Simulation summary

| crystal | space group | system | functional | remark | result | measured |
|---|---|---|---|---|---|---|
| AlBP$_2$ | R3m | +1.6% strain along the [0001] axis, no transverse cell relaxation | DFT-PBEsol | without LO-TO splitting | highest Γ-point phonon frequency 687 cm-1 | - |
| BaCO$_3$ | R3m | +4.5% [0001] uniaxial strain | DFT-PBEsol | - | elastic stiffness coefficient c$_{33}$ 43.66 GPa; elastic stiffness coefficient c$_{44}$ 19.15 GPa; energy relative to the unstrained structure 2.012 meV per atom; uniaxial tensile stress (negative in compression) 1.167 GPa; Poisson's ratio (Voigt–Reuss–Hill average) 0.290; longitudinal wave speed c$_L$ in a polycrystal 4.302 km s⁻¹ | - |
| cubic CdTe | - | (001) in-plane biaxial strain of +1.5% | WC | - | electron band mass 0.05 m_e | unstrained CdTe (zincblende, F-43m): electron mass 0.11 m_e (300 K) |
| YCo2Si2 | I4/mmm | - | r²SCAN+rVV10 | - | electronic density of states near the Fermi level (within about 0.2 eV) 0.458 states/eV per atom | - |
| TiAl | P$\bar{6}$m2 | superlattice with 1/1 periodicity | EAM (force field) | - | average volume per atom 17.6 Å³/atom | - |
| LiMg$_7$ | P$\bar{6}$m2 | - | PET-OMAD-S (machine-learned potential) | - | bulk modulus 33 GPa | - |
| delafossite AgInO$_2$ | R$\bar{3}$m | (0001) in-plane biaxial strain of -0.5% | CHGNet 0.3.0 (machine-learned potential) | - | energy relative to the unstrained structure 0.333 meV per atom; average in-plane normal stress (+ tensile, − compressive) -0.667 GPa | - |
| B2 CoAl | Pm$\bar{3}$m | - | DFT-PBE | without LO-TO splitting | highest Γ-point phonon frequency 328 cm-1 | - |
| Ga$_2$AlAs$_3$ | I$\bar{4}$m2 | cell parameters taken from In$_2$AlAs$_3$ | PBE0 | - | calculated band-gap energy 1.13 eV | - |
| CdAu3 | Pm-3m | - | PET-OMAD-S (machine-learned potential) | without LO-TO splitting | highest Γ-point phonon frequency 146 cm-1 | - |
| ReSTe | F-43m | - | DFT-PBEsol | without LO-TO splitting | highest Γ-point phonon frequency 448 cm-1 | - |
| B1 PbTe | - | - | DFT-PBEsol | - | average volume per atom 33.4 Å³/atom | volume 33.61 Å³/atom (298 K, diffraction) |
| wurtzite ZnS | P6$_3$mc | pressure: 2.5 GPa | PET-OMAD-S (machine-learned potential) | - | average volume per atom 18.6 Å³/atom | ZnS (P63mc) at ambient pressure: volume 19.81 Å³/atom (diffraction) |
| InAl$_2$N$_3$ | I$\bar{4}$m2 | - | PET-OMAD-S (machine-learned potential) | - | elastic stiffness coefficient c$_{44}$ 113.6 GPa; Poisson's ratio (Voigt–Reuss–Hill average) 0.292; empirical Vickers hardness estimate 12.56 GPa; longitudinal wave speed c$_L$ in a polycrystal 7.634 km s⁻¹; shear sound speed (polycrystalline) 4.136 km s⁻¹; Θ$_D$ (elastic) 600.2 K | - |
| CaSe | P63/mmc | - | DFT-PBEsol | - | calculated E$_g$^dir 2.455 eV | CaSe (Fm-3m): smallest direct gap 4.9 eV (at an unstated temperature) |
| ZrNbC | R3m | cell parameters taken from TiNbC | DFT-r2SCAN | - | electronic density of states near the Fermi level (within about 0.2 eV) 0.587 states/eV per atom; average v$_F$ 4.336 10⁵ m/s; unscreened plasma energy averaged over polarisation directions 5.096 eV; Drude ħω_p (ab-plane component) 5.027 eV; intraband plasma energy for polarisation parallel to the c axis 5.233 eV; direction-averaged ρλ 9.804 10⁻¹⁶ Ω m² | - |
| TaNbMo | P3m1 | - | DFT-PBEsol | - | lowest optical phonon frequency at Γ (imaginary shown as negative) 142.2 cm-1; basal-plane resistivity due to electron-phonon scattering at 300 K 9.740 μΩ cm; phonon contribution to the c-axis resistivity at 300 K 9.577 μΩ cm; λ$_e$-ph 0.524; mean free path of electrons at 300 K 6.907 nm | - |
| B2 RhAl | Pm-3m | -0.5% uniaxial strain along [111] | DFT-PBEsol | - | basal-plane ρλ 16.72 10⁻¹⁶ Ω m²; c-axis resistivity–mean free path product 17.14 10⁻¹⁶ Ω m²; energy relative to the unstrained structure 0.328 meV per atom; uniaxial tensile stress (negative in compression) -1.568 GPa | - |
| NaCl-type LaS | - | - | SevenNet-l3i5 (machine-learned potential) | - | average volume per atom 25.4 Å³/atom | volume 24.24 Å³/atom (diffraction) |
| WZ InP | - | - | DFT-PBEsol | - | average volume per atom 25.4 Å³/atom | InP (F-43m): volume 25.27 Å³/atom (diffraction) |
| K$_4$BeSb$_2$ | R$\bar{3}$m | - | PET-OMat-S (machine-learned potential) | - | elastic stiffness coefficient c$_{44}$ 2.09 GPa; Poisson's ratio (Voigt–Reuss–Hill average) 0.347; longitudinal wave speed c$_L$ in a polycrystal 2.841 km s⁻¹; shear sound speed (polycrystalline) 1.376 km s⁻¹; Θ$_D$ (elastic) 133.2 K | - |
| wurtzite CdS | P6$_3$mc | pressure: 4 GPa | PBE+D4 | - | average volume per atom 23.7 Å³/atom | CdS (P63mc) at ambient pressure: volume 25.12 Å³/atom (diffraction) |
| ScInN2 | P4/mmm | +3.6% shear strain between [001] and [110] | GW (G0W0@PBE) | - | calculated band-gap energy 1.15 eV | - |
| W$_3$Ag | Cmmm | - | DFT-PBE | - | ΔH$_f$ 0.33 eV/atom | - |